DFT results

Q: What does GW (G0W0@PBEsol) give for B2 CuPd [Pm-3m, #221]?
A: The theoretical VBM–CBM gap is 0.00 eV.
As measured, CuPd (Pm-3m) has a band gap of 0 eV (metallic, no gap).

Q: What does DFT (PBEsol) give for Ti₂PbCaO₆ [P4mm, #99]?
A: The C33 is 67.84 GPa, the C44 is 41.76 GPa, the polycrystalline Poisson's ratio ν (Hill average) is 0.281, the longitudinal sound velocity v_l (polycrystalline) is 5.189 km/s, the transverse sound velocity v_t of the polycrystalline aggregate is 2.862 km/s and the Debye temperature from elastic constants is 413.9 K.

Task: estimate the PBEsol+DMFT result for Sn₃TiS₂Se₄Te₂ [P3m1, #156] (lattice parameters set to TiMo₃S₂Se₄Te₂ values).
Answer: maximum dynamically screened moment of a d shell in the paramagnetic state 0.300 μ_B, maximum short-time (τ = 0) d-shell moment 1.667 μ_B and quasiparticle mass enhancement 1.080

Task: estimate the DFT (LDA) result for InMoO₄ [Cmmm, #65].
Answer: highest spin moment of any atom 0.789 μ_B

Task: estimate the DFT (r2SCAN) result for ZnPt₃V₂ [P4/mmm, #123] (+1.6% (110) biaxial strain, out-of-plane dimension fixed).
Answer: mean nearest-neighbour distance 2.700 Å, minimum distance from Zn to its nearest neighbors 2.752 Å and first-shell Zn bond distance (max.) 2.777 Å

Q: What does DFT (r2SCAN) give for In5N3As2 [C2]?
A: The atomic volume is 19.8 A^3/atom.

Task: estimate the MACE-MPA-0 (machine-learned potential) result for Sn₄Ni₆Pd [P3m1, #156].
Answer: frequency of the lowest Γ-point optical mode (negative values denote imaginary frequencies) 44.83 cm^-1

Task: estimate the hybrid DFT (HSE06) result for ZnO [P6₃mc, #186].
Answer: density 5.662 g/cm3, mean nearest-neighbour distance 1.978 Å, lattice parameter along the a axis 3.235 Å, unit-cell parameter c 26.34 Å and ⟨d_NN⟩ (O site, 4-fold coordination) 1.979 Å
In experiments on ZnO (wurtzite, P63mc), the density is 5.67 g/cm³ (300 K).

Task: estimate the MACE-MPA-0 (machine-learned potential) result for Sn₅OTe₄ [R-3m, #166].
Answer: formation enthalpy -0.36 eV atom⁻¹

Q: What does mBEEF give for GeBi₂Se₂Te₂ [R-3m, #166]?
A: The atomic volume is 27.5 A^3/atom.

Q: What does HSE06+BSE give for TeSe₂ [P4₁2₁2, #92]?
A: The optical transition energy (median) is 2.585 eV.

Q: What does MACE-MPA-0 (machine-learned potential) give for CdZnZr₄N [P-1, #2]?
A: The isotropic shear modulus μ (Hill approximation) is 48.72 GPa, the VRH Young's modulus is 127.8 GPa, the polycrystalline Poisson's ratio ν (Hill average) is 0.311, the longitudinal sound velocity v_l (polycrystalline) is 5.001 km/s, the transverse sound velocity v_t of the polycrystalline aggregate is 2.618 km/s and the Debye temperature from elastic constants is 329.2 K.

Q: What does DFT (PBEsol) give for orthorhombic Cu₂GeSe₃ (+2.25% uniaxial deformation along [010])?
A: The atomic volume is 21.5 A^3/atom.
In experiments on unstrained Cu2GeSe3 (Cc), the volume is 21.48 Å³/atom (293 K, diffraction).

Task: estimate the vdW-DF-cx result for ZnCdS₂ [P-4m2, #115] (biaxially strained by -0.8% in the (110) plane).
Answer: strain energy 0.599 meV atom⁻¹ and ⟨σ_∥⟩ (tension positive) -0.506 GPa

Q: What does DFT (LDA) give for VZr₃CN₃ [P4/mmm, #123] (remark: not the ground state)?
A: The D(E) averaged from about 0.2 eV below to about 0.2 eV above E_F is 0.544 states/eV per atom, the spin polarization ratio near the Fermi energy is 28.53 % and the highest spin moment of any atom is 0.812 μ_B.

Task: estimate the vdW-DF-C09 result for CdMgSSe [R3m, #160] (lattice parameters set to MgZnSSe values).
Answer: effective mass of electrons 0.17 mₑ